According to HSE12, tetragonal AlZr2Sc (No. 123) has an electronic density of states near the Fermi level (within about 0.4 eV) of 0.804 states/eV per atom, an isotropic shear modulus μ (Hill approximation) of 46.88 GPa, a Young's modulus (Voigt–Reuss–Hill average) of 119.7 GPa, a single-crystal elastic constant C11 of 140.5 GPa, a single-crystal elastic constant C12 of 71.27 GPa and a single-crystal elastic constant C13 of 62.53 GPa. At the DFT (r2SCAN) level, a vanadium-on-Ti substitution in monoclinic ferric titanate (Fe2TiO5) (No. 15) (1 of 4 replaced) shows a unit-cell edge length a of 10.10 angstrom, a b of 4.992 angstrom, a c of 7.007 angstrom, a mean dopant-site bond length (CN = 6) of 1.937 angstrom and a relative change in volume per atom of -0.620 %. At the DFT-LDA level, a neutral Ni-site vacancy (VNi) in hexagonal Ni2SrGe (No. 194) (32-atom supercell) shows an electronic density of states near the Fermi level (within about 0.4 eV) of 0.623 states/eV per atom. According to PET-MAD-S 1.6 (machine-learned potential), a (010)-oriented orthorhombic Sn4Ir surface (No. 68) (d_slab = 5.7 Å) has a specific surface energy of 0.59 J/m^2. According to SG4, a Hf-on-vanadium substitution (Hf_V) in tetragonal V2Ti2GeSi (No. 99) (1 of 8 replaced) has an electronic density of states near the Fermi level (within about 0.4 eV) of 0.647 states/eV per atom. At the r2SCAN+D3(BJ)-ATM level, tetragonal RuTa4 (No. 87) shows an atomic volume of 16.9 A^3/atom. At the vdW-DF2 level, a P-on-N substitution (PN) (next to 1 Si) in rhombohedral HfGe4SiN8 (No. 160) (1 of 32 replaced) (remark: doubtful: it includes the strain energy of another functional's geometry) shows a ΔE_sub of 2.74 eV. At the DFT (r2SCAN) level, A-site-ordered spinel Cr4GaCuS8 (remark: not the ground state) shows a unit-cell edge length a of 9.950 angstrom. In experiments on Cr4GaCuS8 (F-43m), a = 9.907 Å (cubic breathing pyrochlore (A-site ordered spinel), 35 K, powder XRD). At the r2SCAN+rVV10 level, a neutral O vacancy (site 4 of 4) in La3CuO6 (Cmc21) (40-atom cell) shows a net spin magnetisation per cell of 6 Bohr magnetons and a maximum local spin moment of 0.891 Bohr magnetons. According to DFT (PBEsol), a (010)-oriented monoclinic NaO2Br surface (No. 14) (d_slab = 5.7 Å) has a valence band maximum below the vacuum level of 4.56 eV. At the optPBE-vdW level, an As-on-O substitution (AsO) (1-fold site) in a sheet of zirconium tungstate (ZrW2O8) (1 of 24 replaced) shows a calculated highest occupied to lowest unoccupied eigenvalue gap of 0.281 eV. At the N12 level, a Cd-on-Co substitution (CdCo) in rhombohedral GaCoCr2O6 (No. 146) (1 of 4 replaced) shows a net spin magnetisation per cell of 23 Bohr magnetons and a maximum local spin moment of 2.683 Bohr magnetons. According to hybrid DFT (HSE06), the (001) surface of Ca2BN2F (Pnma) (9.9 Å film) has a specific surface energy of 0.76 J/m^2. According to DFT (PBEsol), DyAgPb (P63mc) has a spin polarization P close to the Fermi level of -89.61 % and a maximum local spin moment of 4.676 Bohr magnetons. According to HSEsol, a (110)-oriented tetragonal Al3Ti2 surface (No. 83) (d_slab = 4.4 Å) has an electronic density of states near the Fermi level (within about 0.2 eV) of 0.557 states/eV per atom. At the TASK level, a (100)-oriented orthorhombic LaBaNO surface (No. 29) (d_slab = 11.1 Å) (remark: doubtful: the result may have an error that comes from the set-up or the analysis) shows a calculated smallest direct gap of 1.227 eV. At the DFT (PBEsol) level, a neutral Ru-site vacancy (VRu) in tetragonal Rh3Ru (No. 139) (32-atom supercell) shows an electronic density of states near the Fermi level (within about 0.4 eV) of 1.222 states/eV per atom. At the DFT (r2SCAN) level, a neutral Al-site vacancy (VAl) (site 4 of 5) in tetragonal Al7Sr2Si (No. 115) (40-atom supercell, referenced to the pure elements) shows an E_form of 0.55 eV. According to hybrid DFT (HSE06), a (100)-oriented surface of orthorhombic ferrous sulfate (FeSO4) (No. 31) (d_slab = 5.9 Å) (remark: not the ground state) has an average nearest-neighbor distance ⟨d_NN⟩ of 1.559 angstrom, a film thickness (nucleus to nucleus) of 5.188 angstrom and a shortest nearest-neighbor distance of 1.457 angstrom. At the DFT (PBEsol) level, a neutral Zn-site vacancy (VZn) in monoclinic ZnTlCl3 (No. 12) (30-atom supercell, referenced to the pure elements) shows an E_form of 4.49 eV. At the DFT (PBEsol) level, the (10-10) surface of TaNiGa (P-62m) (21.7 Å film) shows an electronic density of states near the Fermi level (within about 0.2 eV) of 0.643 states/eV per atom. According to DFT (r2SCAN), a neutral C vacancy in Y4SnC2Bi (P-6m2) (32-atom cell) has an electronic density of states near the Fermi level (within about 0.4 eV) of 0.381 states/eV per atom. According to hybrid DFT (HSE06), a (001)-oriented film of Sn2In (~7 Å thick, outermost Sn replaced by Sb) (remark: doubtful) has an electronic density of states near the Fermi level (within about 0.2 eV) of 0.553 states/eV per atom. At the DFT (PBEsol) level, rhombohedral BiSc2Se (No. 160) shows an atomic volume of 22.8 A^3/atom.